Computed values

Formula; Space group; Case; Functional; Remark; Highest zone-center phonon frequency [cm⁻¹]; lab value
hexagonal NbSiC₂; P6₃mc; -; SevenNet-l3i5 (machine-learned potential); without LO-TO splitting; 709; -
TlGaS2; -; sheet; LDA; without LO-TO splitting; 325; -
tetragonal WMoO₆; P4mm; -0.8% biaxial strain in the (001) plane; PBEsol; without LO-TO splitting; 1036; -
Mg2Co; P6222; -; EAM (force field); "doubtful: it relaxed to a cell whose proportions differ from the given one's by over 8%; without LO-TO splitting"; 323; -
HfZrN2; P4/mmm; -3% biaxial strain in the (001) plane; BLYP; without LO-TO splitting; 551; -
rhombohedral InBPAs; R3m; -; PET-OMat-S (machine-learned potential); without LO-TO splitting; 692; -
rhombohedral InGa₄N₄Sb; R3m; -; MACE-MPA-0 (machine-learned potential); without LO-TO splitting; 625; -
L12-ordered NiPt₃; -; -; LDA; without LO-TO splitting; 218; -
hexagonal CrN; P6̄m2; on the lattice of WN; PBE; without LO-TO splitting; 315; CrN (Fm-3m): highest zone-centre phonon 403 cm⁻¹ (film, 300 K, far-infrared ellipsometry)
tetragonal CaPd₂P₂; I4/mmm; +3% biaxial strain in the (001) plane, other dimensions held; PET-OMat-S (machine-learned potential); without LO-TO splitting; 373; -
hexagonal WOTe; P6̄m2; -; rev-vdW-DF2; "doubtful: differences from other cells or methods may come from unequal k-meshes, smearings or other settings; without LO-TO splitting"; 655; -
cubic FeCo₂Pt; Fm3̄m; -; PET-OMat-S (machine-learned potential); without LO-TO splitting; 192; -
Nb3Mo; Fm-3m; -; r²SCAN; without LO-TO splitting; 240; -
rutile SnO₂; P4₂/mnm; -; RPBE; without LO-TO splitting; 701; highest zone-centre phonon 781 cm⁻¹ (Raman)
zinc blende SiGe; F4̄3m; at 4 GPa; LDA; without LO-TO splitting; 430; Si0.5Ge0.5 (diamond-type random alloy, Fd-3m): highest zone-centre phonon 490 cm⁻¹ (film, 300 K, Raman scattering)
diamond cubic Sn; -; -; TPSS; without LO-TO splitting; 180; Sn (alpha (diamond cubic), Fd-3m): highest zone-centre phonon 196.7 cm⁻¹ (film, 300 K, Raman mapping)
trigonal YGa₂N₃; P3̄m1; -; PET-OMAD-S (machine-learned potential); without LO-TO splitting; 596; -
zinc-blende BeS; F-43m; -3% uniaxial strain along [001], other dimensions held; r²SCAN; without LO-TO splitting; 590; -
Sb₂Te₃; -; two-dimensional (2D) nanosheet; LDA; without LO-TO splitting; 179; -
LiYHf2O6; P4/mmm; -; MACE-MPA-0 (machine-learned potential); without LO-TO splitting; 826; -
fluorite-type CoSi₂; Fm3̄m; +2.4% biaxial strain in the (001) plane; r²SCAN; without LO-TO splitting; 367; -
orthorhombic ScInN₂; Pmn2₁; +2.4% uniaxial strain along [001], other dimensions held; r²SCAN+D3(BJ); without LO-TO splitting; 619; -
orthorhombic OsPAs; Pmn2₁; -; MACE-MPA-0 (machine-learned potential); without LO-TO splitting; 408; -
orthorhombic BiTaO₂Se₂; Cmmm; -; MACE-MPA-0 (machine-learned potential); without LO-TO splitting; 547; -
tetragonal Ga₇As₆Sb; I4̄m2; -; GFN1-xTB (tight binding); without LO-TO splitting; 244; -
tetragonal TeSe₃; P4/mmm; +0.8% uniaxial strain along [001]; r²SCAN; without LO-TO splitting; 162; -
cubic LaPbAlHfO₆; F4̄3m; -; MACE-MPA-0 (machine-learned potential); without LO-TO splitting; 776; -
rhombohedral GaAlN₂; R3m; -; LDA; without LO-TO splitting; 724; -
hexagonal NbAl₅; P6₃22; -0.8% uniaxial strain along [0001]; PBE; without LO-TO splitting; 367; -
HfS₂; -; two-dimensional (2D) nanosheet; PET-OMAD-S (machine-learned potential); without LO-TO splitting; 316; -
rhombohedral Al₂AsP; R3m; -; PET-OMAD-S (machine-learned potential); without LO-TO splitting; 412; -
GeSi9; R3m; -; PET-OMAD-S (machine-learned potential); without LO-TO splitting; 500; -